First-principles data

moganite (SiO$_{2}$) (C2/c, #15), +1% uniaxial strain along [001] | PBEsol | computed E$_{gap}$: 5.6 eV; vs observed: unstrained SiO2 (amorphous, fused silica): band gap 8.7 eV
Zr$_{2}$Si$_{3}$C$_{3}$Sn$_{2}$ (P3m1, #156) | r2SCAN+rVV10 | computed E$_{gap}$: 0.0 eV
In2ScAlO6 (P4/mmm) | revTPSS | computed E$_{gap}$: 0.0 eV
Ba$_{2}$SrZr$_{3}$O$_{9}$ (Cmmm, #65), at 20 GPa | PBE | computed E$_{gap}$: 3.5 eV
A-site-ordered perovskite SrCu$_{3}$Ru$_{4}$O$_{12}$ | PBE | computed E$_{gap}$: 0.0 eV
Ba$_{2}$CaTa$_{3}$O$_{9}$ (P4/mmm, #123), on the lattice of Sr2CaTa3O9 | PBE | computed E$_{gap}$: 0.0 eV
Ca$_{3}$NSb (Pm$\bar{3}$m, #221) | LDA | computed E$_{gap}$: 0.3 eV
Au, +4.5% biaxial strain in the (001) plane | WC | computed E$_{gap}$: 0.0 eV; vs observed: unstrained Au (Fm-3m): band gap 0 eV (a metal, no gap)
InGa$_{2}$PBi$_{2}$ (I$\bar{4}$m2, #119), -3% biaxial strain in the (001) plane | PBEsol | computed E$_{gap}$: 0.0 eV
Pb$_{3}$SiO$_{8}$ (Cmmm, #65) | WC | computed E$_{gap}$: 0.0 eV
WS3 (P-421m) | HSE06 | computed E$_{gap}$: 1.4 eV
chalcopyrite CuGaSe$_{2}$, at 4 GPa | HSE06 | computed E$_{gap}$: 1.4 eV; vs observed: CuGaSe2 (chalcopyrite, I-42d) at ambient pressure: band gap 1.65 eV
orthorhombic ZrGeSiN4 (I2_12_12_1, orthorhombic) | PBEsol | computed E$_{gap}$: 2.6 eV
NaCl, on the lattice of NaBr | GW (G0W0 from LDA) | computed E$_{gap}$: 7.5 eV; vs observed: unstrained NaCl (phase not stated): band gap 9.0 eV (84 K)
CdHgTe$_{2}$ (P$\bar{6}$m2, #187), at 0.5 GPa | LDA | computed E$_{gap}$: 0.0 eV
SrCd$_{3}$F$_{8}$ (Pm$\bar{3}$m, #221), at 8 GPa | HSE06@PBE | computed E$_{gap}$: 5.8 eV
ScGaAlN$_{3}$ (I4mm, #107), -3% biaxial strain in the (001) plane | MS2 | computed E$_{gap}$: 1.1 eV
MgCuBi (F-43m), on the lattice of MgCuSn | PBE | computed E$_{gap}$: 0.0 eV
In$_{4}$S$_{3}$Te$_{3}$ (Cm, #8) | HSE06@PBE (remark: doubtful: the step to a band edge, which was taken from another method's bands, may not hold here) | computed E$_{gap}$: 0.5 eV
MgZn$_{2}$O$_{3}$ (I$\bar{4}$m2, #119), +2.4% biaxial strain in the (001) plane | revPBE | computed E$_{gap}$: 1.4 eV; vs observed: MgZn2O3 (alloy, P63mc): band gap 3.99 eV (film, optical transmission)
cubic perovskite YAlO3 (Pm-3m) | r2SCAN | computed E$_{gap}$: 3.4 eV
ZrO$_{2}$ (Pca2$_{1}$, #29) | GW (G0W0 from PBE) | computed E$_{gap}$: 5.4 eV; vs observed: ZrO2 (phase not stated): band gap 5.8 eV (gate oxide)
Mo$_{2}$S$_{3}$Se (R3m, #160), -3% biaxial strain in the (0001) plane | GFN1-xTB (tight binding) (remark: doubtful: it relaxed to a cell whose proportions differ from the given one's by over 8%) | computed E$_{gap}$: 1.2 eV; vs observed: Mo2S3Se (alloy, P63/mmc): optical gap 1.79 eV (1 layer, photoluminescence)
SbF3 (Fm-3m) | r2SCAN | computed E$_{gap}$: 4.1 eV; vs observed: SbF3 (Ama2): optical gap 4.3 eV (UV-vis-NIR absorption edge)
LaNaOS (P4/nmm, #129), on the lattice of LaAgOS | LDA | computed E$_{gap}$: 3.1 eV
AgBiPCl, two-dimensional crystal, -1% biaxial strain in its plane | HSEsol | computed E$_{gap}$: 0.9 eV
beta-Li$_{2}$SO$_{4}$ (P2$_{1}$/c, #14), -2.25% uniaxial strain along [010] | HSE03 | computed E$_{gap}$: 7.9 eV
SnGeSe$_{2}$ (Pmc2$_{1}$, #26), -4.5% uniaxial strain along [100] | GW (G0W0 from PBEsol) | computed E$_{gap}$: 0.7 eV
Mn$_{3}$S$_{4}$ (Fd$\bar{3}$m, #227), +2.4% biaxial strain in the (111) plane | PBE | computed E$_{gap}$: 0.0 eV
Ca$_{2}$Ti$_{2}$MnO$_{8}$ (C2/m, #12), +2% biaxial strain in the (001) plane | optB86b-vdW | computed E$_{gap}$: 1.7 eV
Ca2SbPSe6 (Fm-3m) | PBEsol | computed E$_{gap}$: 0.0 eV
K5LiSe3 (P-62m) | PBE | computed E$_{gap}$: 1.4 eV